According to optB88-vdW, Ag1 K5 O2 Po1 [P4/mmm] has an average volume per atom of 30 Å³ per atom. At the DFT (PBEsol) level, Ag1 Tb1 Te2 [P-42₁m] shows an average volume per atom of 28 Å³ per atom. According to SevenNet-l3i5+D3(BJ) (machine-learned potential), Hf2 Pt1 S1 Se3 Te2 [Cm] (+1% biaxial strain in the (001) plane) has an average volume per atom of 25 Å³ per atom. At the r2SCAN+rVV10 level, B4 Y1 Zr1 [P6/mmm] (1 + 1 superlattice) shows an average volume per atom of 11 Å³ per atom. According to rev-vdW-DF2, B1 C1 Sc1 [P6₃/mmc] has an average volume per atom of 9 Å³ per atom. At the PET-OMAD-S (machine-learned potential) level, As2 Ga4 P1 Sb1 [Amm2] shows an average volume per atom of 23 Å³ per atom. According to r2SCAN+SOC, Ca2 Pd1 Zn2 [Immm] has an average volume per atom of 22 Å³ per atom. At the OFR2 level, Si1 Ti3 [Pm-3n] shows an average volume per atom of 15 Å³ per atom. According to hybrid DFT (HSE06), Ca2N2Se [C2/c] (remark: doubtful: it relaxed to a cell whose proportions differ from the given one's by over 8%) has an average volume per atom of 20 Å³ per atom. According to PET-OMat-S (machine-learned potential), Ge1 Si2 [I4₁/amd] (+2.4% biaxial strain in the (001) plane) has an average volume per atom of 22 Å³ per atom. According to DFT (PBEsol), Bi1 Ca1 In4 Sb1 [Cm] has an average volume per atom of 27 Å³ per atom. At the GFN1-xTB (tight binding) level, BeCu2BrCl3 [Cm] (-2.4% biaxial strain in the (010) plane) shows an average volume per atom of 22 Å³ per atom. At the r2SCAN+rVV10 level, TeSeO6 [R-3] (1 + 1 superlattice) shows an average volume per atom of 10 Å³ per atom. According to DFT (PBEsol), C2 N4 Ta1 Zr5 [P-6m2] has an average volume per atom of 12 Å³ per atom. At the r2SCAN+rVV10 level, Zr2IrCo3 [R-3m] shows an average volume per atom of 14 Å³ per atom. At the DFT (PBEsol) level, RbKCl2 [R-3m] shows an average volume per atom of 33 Å³ per atom. At the MACE-MPA-0 (machine-learned potential) level, Mn1 Sn1 Te4 Tl2 [I-42m] shows an average volume per atom of 34 Å³ per atom. Experimentally, it has a volume of 31.72 Å³/atom (175 K, diffraction). According to PBE0, Ag1 Cu1 In2 Te4 [I-4] has an average volume per atom of 32 Å³ per atom. According to hybrid DFT (HSE06), Hg1 Mg1 S2 [P3m1] (+2.25% uniaxial strain along [1-100]) has an average volume per atom of 24 Å³ per atom. At the hybrid DFT (HSE06) level, Au1 Cu1 Sn1 [F-43m] shows an average volume per atom of 20 Å³ per atom. At the PET-OMat-S (machine-learned potential) level, Al2 As3 In2 N1 [P-4m2] shows an average volume per atom of 23 Å³ per atom. At the DFT (r2SCAN) level, Ga2 Mg1 S1 Se1 Te2 [P1] shows an average volume per atom of 28 Å³ per atom. At the DFT (LDA) level, TaIrGe [P-62m] shows an average volume per atom of 15 Å³ per atom. At the rVV10 level, Ca1 Ge3 S4 [Pm] shows an average volume per atom of 22 Å³ per atom. At the AM05 level, Ag3 Ba2 Ga1 [Pmm2] shows an average volume per atom of 28 Å³ per atom. At the Tersoff (force field) level, zinc-blende SiGe [F-43m] (at 3 GPa) shows an average volume per atom of 21 Å³ per atom. According to PET-OMat-S (machine-learned potential), Pb5 S4 Te1 [R-3m] has an average volume per atom of 29 Å³ per atom. At the SCAN+rVV10 level, Al3 As2 Ga1 N1 P1 [Cm] shows an average volume per atom of 18 Å³ per atom. At the vdW-DF-cx level, Ba2 O1 Sn1 Sr1 [P4/mmm] shows an average volume per atom of 30 Å³ per atom. According to AM05, In4SbBi3 [P-43m] has an average volume per atom of 38 Å³ per atom. At the DFT (r2SCAN) level, Al1 In2 P3 [P-3m1] shows an average volume per atom of 19 Å³ per atom. At the HISS level, Cd1 Ir2 Sn2 [P-3m1] shows an average volume per atom of 19 Å³ per atom.